L12 YbAl3: calculated and measured properties

Formation energy. Calculations give -0.382 eV/atom with PBEsol, -0.4 eV/atom with PET-OMat-S (machine-learned potential) and -0.387 eV/atom with r2SCAN. In the lab it is -130 kJ/mol, or -0.337 eV per atom (formation enthalpy, give or take 0.021, by direct calorimetry).

Band gap. Calculations give 0.00 eV with PBEsol, 0.00 eV with r2SCAN, 0.00 eV with r2SCAN+D3(BJ)+SOC and 0.00 eV with HSE06. Measurements give 0 eV (a metal, no gap).

Bulk modulus. Calculations give 76 GPa with PBEsol and 76.3 GPa with r2SCAN. Experiment gives 91.3 GPa (polycrystal, 295 K, resonant ultrasound spectroscopy) and 65.2 GPa (powder, 295 K, synchrotron X-ray diffraction in a diamond anvil cell to 40 GPa).

Debye temperature. Calculations give 438 K with r2SCAN. Measurements give 453 K (polycrystal, from elastic constants, room-temperature sound speeds from resonant ultrasound spectroscopy).

Longitudinal speed of sound. Calculations give 5.49 km/s with r2SCAN. In the lab it is 5.88 km/s (polycrystal, 295 K, resonant ultrasound spectroscopy).

Poisson's ratio. Calculations give 0.14 with r2SCAN. Measurements give 0.181 (polycrystal, 97% dense, 295 K, resonant ultrasound spectroscopy) and 0.182 (polycrystal, hot-pressed).